Crystal  Space group  Functional  Result  expt.
CsTl$_{2}$Bi$_{2}$Cl$_{9}$  P-3m1  r2SCAN+rVV10  V/N 31.6 Å3/atom  -
Rh$_{2}$CuSb  I4/mmm  r2SCAN  heat of formation -0.32 eV atom⁻¹  -
MoFeRh6  P4/mmm  r2SCAN  magnetic moment 0.00 μ_B/atom  -
FrCl4  P1  r2SCAN+rVV10  conduction-band effective mass 0.42 m_e  -
ZrNi$_{9}$Zn$_{2}$  P4/mmm  r2SCAN  real relative permittivity (n² − k²) at 633 nm -13; imaginary relative permittivity (2nk) at 633 nm 26  -
Mg4TiTa3N8  R-3m  r2SCAN  single-crystal elastic constant C11 504 GPa; single-crystal elastic constant C12 114 GPa; single-crystal elastic constant C13 95.4 GPa; single-crystal elastic constant C33 448 GPa; single-crystal elastic constant C44 134 GPa; single-crystal elastic constant C14 3.8 GPa  -
FrIn3Cl8  P-3m1  r2SCAN+SOC  spin-splitting energy ΔE (VB) 0.00 meV; spin-splitting coefficient α$_{VB}$ 0.00 eV Å; conduction-band spin splitting 0.00 meV; spin-splitting strength α in the conduction band 0.00 eV Å  -
Re$_{6}$P$_{13}$  R-3  r2SCAN  single-crystal elastic constant C15 -5.6 GPa  -
tetragonal Nb$_{4}$N$_{3}$  -  r2SCAN  4d-projected electron count per Nb site in the occupied bands 3.7; occupied Nb 4d band center relative to the Fermi level -3.39 eV; 2p-projected electron count per N site in the occupied bands 4.1; occupied N 2p band center relative to the Fermi level -5.98 eV  -
HoCoGa  Pnma  r2SCAN  highest spin magnetic moment μ$_{spin}$ in any atom-centred sphere with 4f moments left out 1.40 μB; average spin splitting within 1 eV below the valence band maximum 0.044 eV; average spin splitting within 1 eV above the conduction band minimum 0.063 eV; maximum current spin polarization 17 %; energy of the lowest competing magnetic order relative to the lowest altermagnetic order 19 meV per magnetic atom  -
Ti$_{4}$CuAu$_{3}$  P4mm  r2SCAN  average imaginary part of the interband relative permittivity (800–2500 nm) 27  -
SrSn$_{3}$Br$_{8}$  R-3m  r2SCAN+rVV10  splitting of the top two valence bands 0.11 eV  -
RbIn$_{5}$S$_{8}$  C2/m  r2SCAN  G 16.5 GPa; Young's modulus E 44.0 GPa; Poisson ratio 0.33; calculated density 4.50 g cm⁻³; B 43.1 GPa; Ranganathan–Ostoja-Starzewski anisotropy index 2.3  -
ordered Cs$_{0.5}$Na$_{0.5}$BeF$_{3}$  C2/c  r2SCAN  5p-projected electron count per Cs site in the occupied bands 5.9; band center ε_5p − E$_{VBM}$ of occupied Cs states -4.07 eV; 2p-projected electron count per F site in the occupied bands 5.7; band center ε_2p − E$_{VBM}$ of occupied F states -1.74 eV  -
Ti$_{5}$NbFe$_{4}$  P4/mmm  r2SCAN  real relative permittivity (n² − k²) at 633 nm 12; imaginary relative permittivity (2nk) at 633 nm 34  -
Y$_{3}$Ni$_{6}$Ge$_{2}$  Im-3m  r2SCAN  mean Y Bader volume 15.8 Å³; mean Ni Bader volume 13.9 Å³; mean Ge Bader volume 19.0 Å³  -
Pd$_{3}$Se$_{8}$  R-3  r2SCAN  Pd 4d projected DOS at the Fermi level (states/eV per Pd atom) 0.68; Se 4p projected DOS at the Fermi level (states/eV per Se atom) 0.50  -
La$_{3}$BeCrS$_{7}$  P6$_{3}$  r2SCAN  band center ε_3p − E$_{VBM}$ of occupied S states -2.11 eV  -
dibasic lead sulfate (Pb$_{3}$O$_{2}$(SO$_{4}$))  P2$_{1}$/m  r2SCAN+rVV10  2p-projected electron count per O site in the occupied bands 4.9; band center ε_2p − E$_{VBM}$ of occupied O states -3.28 eV  -
GeO2  I-4m2  r2SCAN  V/N 17.1 Å3/atom  GeO2 (P42/mnm): volume 9.26 Å³/atom (diffraction)
LiCaSn  P-6m2  r2SCAN  mean Li Bader volume 4.1 Å³; mean Ca Bader volume 16.0 Å³; mean Sn Bader volume 54.9 Å³  -
CaAu$_{11}$Si  C2/m  r2SCAN  absorption cross section per unit volume of a small sphere in water from 400 to 700 nm 24 μm²/μm³; absorption cross section per unit volume of a small sphere in water from 700 to 1350 nm 3.5 μm²/μm³  -
CaLaIr2Al  Imm2  r2SCAN  ε$_{2}$^inter(3 eV) 15; ε$_{2}$^inter(5 eV) 7.0  -
ScNiCu$_{2}$  I4/mmm  r2SCAN  CIE L* 78; CIELAB a* 1; b* coordinate in CIELAB colour space 0.00; C* (CIELAB color) 1  -
Ta4AlC3  P63/mmc  r2SCAN  5d-projected electron count per Ta site in the occupied bands 3.8; occupied Ta 5d band center relative to the Fermi level -4.48 eV; 3p-projected electron count per Al site in the occupied bands 2.2; occupied Al 3p band center relative to the Fermi level -3.75 eV; 2p-projected electron count per C site in the occupied bands 3.3; occupied C 2p band center relative to the Fermi level -5.40 eV  -
LaPdZn$_{2}$Al  Imm2  r2SCAN  magnitude of the Pd quadrupole coupling constant 58.5 MHz; highest-frequency Pd NQR line 16.8 MHz; V$_{zz}$ at the Al nucleus -1.42 ×10²¹ V/m²; aluminum electric field gradient (EFG) asymmetry parameter 0.61; magnitude of the Al quadrupole coupling constant 5.03 MHz; highest-frequency Al NQR line 1.42 MHz  -
Pd5Cu2Ag2  P-1  r2SCAN  unscreened free-carrier plasma energy ħω_p 4.52 eV; minimum unscreened ħω_p over polarizations 3.87 eV; plasmonic FOM (−Re ε/Im ε) at 633 nm 0.48; solar absorptivity of the opaque material 34 %; daylight transmittance of a 10 nm film 27 %; energy width ΔE of the hyperbolic window 0.00 eV  -
C$_{11}$H$_{19}$NO$_{8}$  P2$_{1}$  r2SCAN+rVV10  first-neighbor distance r(H–O) 0.98 angstrom; first-neighbor distance r(C–H) 1.08 angstrom; first-neighbor distance r(C–O) 1.22 angstrom; first-neighbor distance r(C–N) 1.50 angstrom  -
herderite (CaBe(PO$_{4}$)F)  -  r2SCAN shifted to the HSE06 gap  static index of refraction (electronic only) 1.59; high-frequency dielectric constant 2.52; refractive index at 589 nm 1.60; zero-frequency electronic birefringence Δn(0) 0.009; refractive-index anisotropy at 589 nm 0.010; Abbe value 91  refractive index 1.589 (herderite, at 589 nm, greatest principal value)
BaZnVF7  P21/c  r2SCAN+U  V/N 13.2 Å3/atom  -
Nb$_{6}$VRu$_{5}$  Cmmm  r2SCAN  ε$_{2}$^inter(3 eV) 26; ε$_{2}$^inter(5 eV) 19  -
Ag$_{3}$CuIn$_{4}$Te$_{8}$  P-4  r2SCAN+rVV10  average Bader charge of Ag 0.13 e; average Bader charge of Cu 0.24 e; average Bader charge of In 0.82 e; average Bader charge of Te -0.49 e  -